Calculated properties

When Mo2Ag2CuAl3 (P4mm) is calculated with PET-OMat-S (machine-learned potential), the G_Hill is 47.97 GPa, the VRH Young's modulus is 128.5 GPa, the elastic tensor component C11 is 174.7 GPa, the elastic tensor component C12 is 143.7 GPa, the elastic tensor component C13 is 96.81 GPa and the elastic tensor component C33 is 179.3 GPa.

When monoclinic Pb₂SnSr₃Ba₃Ge₃ (C2) is calculated with HSE12s+SOC, the density of states within about 0.4 eV of the Fermi energy is 0.331 states/eV per atom.

We ran GGA-PBEsol on monoclinic Bi₂S₃ (P2₁/m) and found that its average volume per atom is 28.1 Å³/atom. Experimentally, Bi2S3 (Pnma) has a volume of 25.36 Å³/atom (diffraction).

When In3PAsSb (P3m1) is calculated with GGA-PBEsol, the lowest ω_opt(Γ) (< 0 if imaginary) is 30.83 1/cm.

We ran r²SCAN on C15 Co₂Nb (Fd-3m) (-1.2% uniaxial strain along [111]) and found that its density of states within about 0.2 eV of the Fermi energy is 1.458 states/eV per atom, its elastic strain energy is 2.161 meV/atom and its uniaxial tensile stress (negative in compression) is -4.525 GPa.

We ran GGA-PBEsol on monoclinic PbSnCaSrTe₄ (P2/m) (+3% uniaxial strain along [010]) and found that its electron effective mass m* is 0.19 mₑ.

We ran HSE on orthorhombic Al₄Ga₃As₆Sb (Imm2) and found that its average volume per atom is 23.7 Å³/atom.

When tetragonal AlCuTe₂ (P4₂/m) is calculated with SCAN, the electron effective mass m* is 0.57 mₑ.

When hexagonal AuCu₇ (P-6m2) is calculated with SevenNet-l3i5 (machine-learned potential) (remark: without LO-TO splitting), the highest optical phonon frequency at Γ is 233 1/cm.

When Sc8ZrP6 (R-3) (at 1.5 GPa) is calculated with r2SCAN+D3(BJ)-ATM, the density of states within about 0.4 eV of the Fermi energy is 0.431 states/eV per atom.

We ran r2SCAN+D3(BJ) on Hf2S3Te (C2/m) and found that its enthalpy of formation is -1.66 eV per atom.

We ran DFT-LDA on trigonal Cu₂YBaSi₂ (P-3m1) and found that its density of states within about 0.2 eV of the Fermi energy is 0.436 states/eV per atom.